Formula, Symmetry, System, Method, Remark, Result, experiment
ordered InP0.5Sb0.5, "P3m1, no. 156", -, RPBE, -, volume per atom 33 Å^3/atom, -
Fe2BiTiO6, "R3, no. 146", "biaxial ε∥ = -2%, (0001) plane", GGA-PBEsol, -, DOS near EF (about ±0.2 eV) 0.770 states/eV per atom; spin polarization around the Fermi energy 11.89 %; max. atomic spin moment ms 3.519 μ_B; total energy per atom referenced to zero strain 7.214 meV atom⁻¹; mean in-plane stress (negative in compression) -5.072 GPa, -
TiMgO3, "P4mm, no. 99", -, GGA-PBEsol, -, formation energy from the elements -2.8 eV/atom, "TiMgO3 (geikielite, rhombohedral, R-3): formation enthalpy -1573 kJ/mol (298 K)"
ZrNb3O8, "I-42m, no. 121", -, GGA-PBEsol, doubtful, DOS near EF (about ±0.4 eV) 0.740 states/eV per atom, -
WSeS, -, "sheet, +2.25% uniaxial strain along a shortest lattice vector, other dimensions held", GFN1-xTB (tight binding), -, calculated min. direct gap 1.913 eV, -
CeMg, Pm-3m, -, MS2, -, volume per atom 27 Å^3/atom, volume 29.61 Å³/atom (diffraction)
MoSiC2, "P3m1, no. 156", "biaxial ε∥ = +1.5%, (11-20) plane", GGA-PBEsol, -, strain along the (11-20) plane normal -1.194 %, -
RbFeZr2O6, Amm2, -, GGA-PBE, not the ground state; doubtful: it includes the strain energy of another functional's geometry, formation energy from the elements -2.4 eV/atom, -